K3CuO2 (Ibam) / PBEsol / V/N: 19.6 Å³ per atom
C2HgN2 (I-42d), at a pressure of 1.5 GPa / HSE06+D3(BJ) / V/N: 18.3 Å³ per atom; vs expt.: C2HgN2 (I-42d) at ambient pressure: volume = 20.90 Å³/atom (diffraction)
Ru6WNbSi4 (I4/mmm) / MS0 / V/N: 13.2 Å³ per atom
Ba2TaSnO6 (P4/mmm), -1.5% uniaxial strain along [110] / TM / V/N: 14.5 Å³ per atom